First-principles data

When a neutral Mg vacancy (next to 4 Ga and 4 K) in K2Mg3Ga3 in R3m (32-atom cell) is calculated with DFT (PBEsol), the DOS near E_F (about ±0.4 eV) is 0.333 states/eV per atom.
When ordered Sc0.5In0.5N(010) surface in C2/m, No. 12 (8.2-Å-thick slab) is calculated with PET-MAD-S 1.6 (machine-learned potential), the E_surf is 2.4 J/m^2.
When tetragonal PtO is calculated with r2SCAN meta-GGA, the a is 3.128 angstrom and the lattice parameter c is 5.299 angstrom. As measured, PtO (P42/mmc) has a = 3.04, c = 5.34 Å (tetragonal).
We ran DFT-LDA on ordered Sr0.5Ca0.5Br2(11-20) surface in R-3m, No. 166 (5.2-Å-thick slab) and found that its E_surf is 0.3 J/m^2.
We ran HSE06@PBE on PdTe2 in Pa-3 (remark: doubtful) and found that its computed gap between the highest occupied and lowest unoccupied levels is 0.153 eV.
When ScGa2AlO6 in R3, No. 146 is calculated with SevenNet-0+D3(BJ) (machine-learned potential), the θ_D from the mean sound velocity is 633.2 K.
We ran PBE+D4 on the (010) face of S phase (MgCuAl2) (13.8-Å-thick slab) (remark: doubtful: it includes the strain energy of another functional's geometry) and found that its E_surf is 1.3 J/m^2.
When NaSbTeSe in P2/m, No. 10 is calculated with PW91 (remark: doubtful), the harmonic average of the effective mass of holes over crystal directions is 0.557 m₀.
When a neutral oxygen vacancy (site 1 of 4) in LuScSi2O7 in C2, No. 5 (33-atom supercell, referenced to the pure elements) is calculated with DFT (PBEsol), the energy of formation is 6.0 eV.
We ran PBE+D3(BJ) on a 2D slab of Zr3SnS8 in P-3m1, No. 164 (3-layer stack) (remark: doubtful) and found that its work function φ is 6.5 eV.
When CoAgAl4(11-20) surface in R-3m, No. 166 (6.2-Å-thick slab) is calculated with DFT (PBE), the work function φ is 4.4 eV.
We ran r2SCAN+D4 on cubic K2SiF6(110) surface in Fm-3m, No. 225 (5.7-Å-thick slab) and found that its computed E_g is 7.9 eV. Measurements on bulk K2SiF6 (Fm-3m) find an optical gap of 9.6 eV (powder, 7.3 K, exciton peak in synchrotron VUV luminescence excitation spectrum).
When ordered Ga0.5Al0.5Sb in R3m, No. 160 is calculated with AM05 (remark: doubtful: it includes the strain energy of another functional's geometry), the ΔH_f is -0.1 eV atom⁻¹.
When silicon-site gallium in 3C-SiC in F-43m, No. 216 (on 1 of 27 sublattice sites) is calculated with DFT (PBEsol), the a is 4.367 angstrom, the average bond length at the dopant site (4 nearest neighbors) is 1.991 angstrom and the ΔV/V (per-atom volumes) is 0.705 %.
We ran DFT (PBEsol) on MgCdZnO3 in C2/m, No. 12 and found that its ΔH_f is -1.7 eV atom⁻¹.
When nitrogen-site oxygen in c-BN (on 1 of 27 sublattice sites) is calculated with DFT (PBEsol), the ΔE_sub is 2.1 eV.
When Cd2HgS2Se in P3m1, No. 156 is calculated with Stillinger-Weber (force field), the mean atomic volume is 26 A^3/atom.
We ran PBE+D3(BJ) on Li2GeO3 in Cmc21 (remark: doubtful: it includes the strain energy of another functional's geometry) and found that its ΔH_f is -2.0 eV atom⁻¹.
When NbW3Se8 in P-6m2 is calculated with r2SCAN meta-GGA, the DOS near E_F (about ±0.4 eV) is 0.229 states/eV per atom.
We ran DFT (PBEsol) on In3GaAs2Sb2 in Cm and found that its lowest q = 0 optical phonon frequency ν_opt (minus sign if imaginary) is 35.29 cm^-1.
When GaAl3N4 in Pmn21 is calculated with PBE0@PBE, the computed E_g is 5.4 eV. When Al0.75Ga0.25N (alloy, wurtzite, P63mc) is measured, the band gap is 5.25 eV (film, 300 K, deep-UV photoluminescence).
We ran PET-MAD-S 1.6 (machine-learned potential) on TaRu2Al(110) surface in P4/mmm, No. 123 (4.4-Å-thick slab) and found that its E_surf is 2.6 J/m^2.
We ran DFT-LDA on Na2PtC2(11-20) surface in P-3m1, No. 164 (4.5-Å-thick slab) and found that its ionization potential is 3.1 eV.
We ran DFT (PBE) on FeAsCl(010) surface in Pmn21, No. 31 (5.7-Å-thick slab) (remark: doubtful) and found that its conduction band minimum below the vacuum level is 4.7 eV.
When GeSiN2O in Cm, No. 8 is calculated with DFT-LDA, the computed largest energy gap near the Fermi level is 3.311 eV and the computed gap between the highest occupied and lowest unoccupied levels is 3.311 eV.
When germanium-site antimony (next to 1 Ge, 1 Si and 2 Sn) in Si6Ge3CSn2 in P1, No. 1 (on 1 of 12 sublattice sites) is calculated with r2SCAN meta-GGA, the computed gap between the highest occupied and lowest unoccupied levels is 0.000 eV.
We ran DFT (PBEsol) on cubic BP(110) surface (6.4-Å-thick slab) and found that its conduction band minimum below the vacuum level is 5.2 eV.
We ran optB88-vdW on Sb substituting for Se (site 2 of 4) in NbSeTe in P3m1 (25% Sb) and found that its DOS near E_F (about ±0.4 eV) is 0.781 states/eV per atom.
When ordered Sn0.25Ge0.5Si0.25 in Cm, No. 8 is calculated with SevenNet-l3i5 (machine-learned potential), the mixing enthalpy with respect to R3m Ge3Si and R3m Sn3Si is 17.00 meV per atom.
When Ag3NbS4 in P-43m, No. 215 is calculated with PET-MAD-S 1.6+D3(BJ) (machine-learned potential), the bulk modulus B_0 is 23 GPa.
When zirconium-site bismuth in GdFeO3-type BaZrS3 (12.5% Bi-doped) is calculated with r2SCAN meta-GGA, the a is 7.175 angstrom, the unit-cell parameter b is 10.07 angstrom, the lattice parameter c is 7.065 angstrom, the average bond length at the dopant site (6 nearest neighbors) is 2.683 angstrom and the ΔV/V (per-atom volumes) is 1.456 %.
When dhcp Co(0001) surface (9.9-Å-thick slab) is calculated with DFT (PBEsol), the work function φ is 5.1 eV. Measurements on Co (hcp, P63/mmc) find a work function of 5.1 eV ((0001) face, 300 K, photoemission).